{"compound": "ordered Mg₂Sn₀.₅Si₀.₅O₄", "space_group": "P2/m", "system": "at 12 GPa", "method": "DFT-PBE", "atomic volume [Å^3/atom]": 10}
{"compound": "Co₂Al₁₃Cd", "space_group": "Amm2", "system": "-0.5% equibiaxial strain in (001)", "method": "WC", "atomic volume [Å^3/atom]": 16}
{"compound": "CoCuAl", "space_group": "Imma", "method": "EAM (force field)", "atomic volume [Å^3/atom]": 14}
{"compound": "NbAl12", "space_group": "Im-3", "method": "DFT-PBE", "atomic volume [Å^3/atom]": 17}
{"compound": "MgO", "space_group": "Fm-3m", "system": "-1.6% axial strain in the [111] direction", "method": "rigid-ion Morse (force field)", "atomic volume [Å^3/atom]": 9, "experimental value": "unstrained MgO (Fm-3m): volume 9.35 Å³/atom (300 K, diffraction)"}
{"compound": "ordered Mg₀.₅Hg₀.₅S", "space_group": "R3m", "system": "-1.6% axial strain in the [11-20] direction", "method": "PET-MAD-S 1.6 (machine-learned potential)", "atomic volume [Å^3/atom]": 24}
{"compound": "SrHfAg₂Sb₄", "space_group": "P4mm", "system": "at 2 GPa", "method": "MACE-MPA-0 (machine-learned potential)", "atomic volume [Å^3/atom]": 24}
{"compound": "YScInN₃", "space_group": "C2/m", "system": "at 4 GPa", "method": "DFT-PBEsol", "atomic volume [Å^3/atom]": 12}
{"compound": "NiS", "space_group": "Fm-3m", "system": "+3% axial strain in the [111] direction", "method": "PET-OMat-S (machine-learned potential)", "atomic volume [Å^3/atom]": 13, "experimental value": "unstrained NiS (R3m): volume 13.96 Å³/atom (diffraction)"}
{"compound": "ZrTaC₂", "space_group": "P4/mmm", "system": "-0.8% equibiaxial strain in (001)", "method": "DFT-PBEsol", "atomic volume [Å^3/atom]": 12}
{"compound": "CoRh₄Al₅", "space_group": "P4/m", "method": "MACE-MPA-0 (machine-learned potential)", "atomic volume [Å^3/atom]": 13}
{"compound": "RuCoCuAl₃", "space_group": "Amm2", "system": "-1.2% axial strain in the [100] direction", "method": "DFT-PBE", "atomic volume [Å^3/atom]": 13}
{"compound": "MoGeSi", "space_group": "I4mm", "method": "DFT (LDA)", "atomic volume [Å^3/atom]": 14}
{"compound": "CaMoO₃", "space_group": "Cmcm", "system": "-4.5% equibiaxial strain in (001)", "method": "DFT-PBEsol", "atomic volume [Å^3/atom]": 10, "experimental value": "unstrained CaMoO3 (Pnma): volume 11.84 Å³/atom (diffraction)"}
{"compound": "C49 TiSi₂", "system": "+1.5% equibiaxial strain in (001)", "method": "DFT-PBEsol", "atomic volume [Å^3/atom]": 14, "experimental value": "unstrained TiSi2 (Fddd): volume 14.14 Å³/atom (diffraction)"}
{"compound": "Nb4Al3C6", "space_group": "P63/mmc", "method": "DFT (r2SCAN)", "atomic volume [Å^3/atom]": 11}